First-principles data

Crystal & Symmetry & Case & experiment & Functional & Remark & Result \\
\hline
WMo3S6Se2 & Imm2 & - & - & r²SCAN+rVV10 & - & a-axis lattice constant 3.206 angstrom; unit-cell parameter b 25.29 angstrom; unit cell dimension c 5.547 angstrom \\
(010)-oriented Zn$_2$Hg$_3$SeTe$_4$ surface & Imm2, No. 44 & slab thickness = 8.9 Å & - & r²SCAN+D4 & - & ionization potential (IP) 5.16 eV \\
ε-indium(II) selenide & - & Fe$_{\mathrm{Se}}$ center (site 1 of 2), Fe doping level: 6.25% & - & DFT-LDA & - & net spin magnetization integrated over the cell 2.01 Bohr magnetons; maximum atom-resolved spin moment 2.504 Bohr magnetons \\
Zn$_{12}$Sb$_5$As$_3$O$_{24}$ & P1, No. 1 & - & - & SevenNet-0+D3(BJ) (machine-learned potential) & - & cell volume per atom 15.6 A^3/atom \\
BaZrO3 & I4/mcm & C substituting for O (6-fold site), 1 in 24 & - & DFT (PBEsol) & - & theoretical ε(lowest unoccupied) − ε(highest occupied) 0.550 eV \\
TiAg2Al9 & P4/mmm & neutral Al vacancy (site 1 of 4), 48-atom cell, from the pure elements & - & PET-OMAD-S (machine-learned potential) & - & defect formation enthalpy ΔH$_f$ 0.93 eV \\
Sc3RuAl3Sn2 & P-62m & (10-10) surface, 12.0 Å film & - & SevenNet-l3i5 (machine-learned potential) & - & specific surface energy 0.94 J/m2 \\
AcHO$_2$ & P2$_1$, No. 4 & - & - & HISS & - & theoretical max. energy gap near E$_F$ 5.740 eV; theoretical ε(lowest unoccupied) − ε(highest occupied) 5.740 eV \\
TiNbWAl & P4mm & (110) surface, 6.9 Å film & - & rev-vdW-DF2 & doubtful: it includes the strain energy of another functional's geometry & specific surface energy 2.51 J/m2 \\
Cr$_2$W$_2$CN$_3$ & P$\bar{6}$m2, No. 187 & C$_{\mathrm{i}}^{0}$ center, 32-atom supercell, elemental reference states & - & optB88-vdW & doubtful: it includes the strain energy of another functional's geometry & defect formation enthalpy ΔH$_f$ 3.80 eV \\
Pt$_5$W & R32, No. 155 & V$_{\mathrm{Pt}}^{0}$ center (next to 9 Pt and 3 W), supercell size: 24 atoms & - & DFT (r2SCAN) & - & density of states within about 0.4 eV of the Fermi energy 0.802 states/eV per atom \\
Al$_4$RuFeTi$_2$ & P$\bar{4}$m2, No. 115 & - & - & hybrid DFT (HSE06) & - & energy relative to the composition-weighted average of TiRuAl$_2$ and TiFeAl$_2$ in their F$\bar{4}$3m forms 1.421 meV atom⁻¹ \\
Na5Cl4Br & C2/m & (110) surface, 3.8 Å film & - & DFT-LDA & - & theoretical bandgap 4.01 eV \\
Mg$_2$SeTe & R3m, No. 160 & Bi$_{\mathrm{Se}}$ center, 1 of 16 replaced & - & DFT (PBEsol) & - & substitutional energy 3.25 eV \\
Sn$_3$Zn$_4$AuSr$_2$ & P$\bar{4}$m2, No. 115 & V$_{\mathrm{Sn}}^{0}$ center (4-fold site), supercell size: 30 atoms & - & DFT (r2SCAN) & - & average outward movement of the atoms coordinating the defect site -0.908 angstrom; largest displacement magnitude among host-lattice atoms 0.913 angstrom \\
Ga$_3$Cu$_{12}$Ge & Fmm2, No. 42 & - & - & DFT (r2SCAN) & - & mass density 8.875 g/cm3; average distance from each atom to its closest neighbor 2.564 angstrom; a-axis lattice constant 8.369 angstrom; unit-cell parameter b 10.36 angstrom; unit cell dimension c 9.014 angstrom; Ge–neighbour distance averaged over the 12 closest atoms 2.589 angstrom \\
(110)-oriented Pt$_2$YMg surface & P4/mmm, No. 123 & slab thickness = 4.9 Å & - & BLYP & doubtful & electron work function 2.94 eV \\
(100)-oriented BiYBa surface & I4/mmm, No. 139 & slab thickness = 9.8 Å & - & DFT (r2SCAN) & - & specific surface energy 0.66 J/m2 \\
NbSe2 & P63/mmc & Ir substituting for Nb (site 2 of 2), 1 in 12 & - & vdW-DF-cx & doubtful: it includes the strain energy of another functional's geometry & substitutional energy 2.22 eV \\
(10$\bar{1}$0)-oriented InMg$_5$ surface & R32, No. 155 & slab thickness = 9.5 Å & - & MS1 & - & electron work function 3.51 eV \\
(110)-oriented Al$_2$RhNb surface & P4/mmm, No. 123 & slab thickness = 4.1 Å & - & DFT (r2SCAN) & - & density of states within about 0.2 eV of the Fermi energy 0.428 states/eV per atom \\
Ga$_2$Rh$_4$Mg$_5$ & P$\bar{1}$, No. 2 & V$_{\mathrm{Rh}}^{0}$ center (11-fold site), supercell size: 33 atoms & - & DFT (r2SCAN) & - & density of states within about 0.4 eV of the Fermi energy 0.278 states/eV per atom \\
CdBaSbF & P4/nmm, No. 129 & - & a = 4.579 Å (single crystal, 200 K, single-crystal diffraction) & DFT (r2SCAN) & - & a-axis lattice constant 4.617 angstrom \\
UGeO$_4$ & I4$_1$/a, No. 88 & - & - & hybrid DFT (HSE06) & doubtful: it includes the strain energy of another functional's geometry & formation enthalpy -2.64 eV per atom \\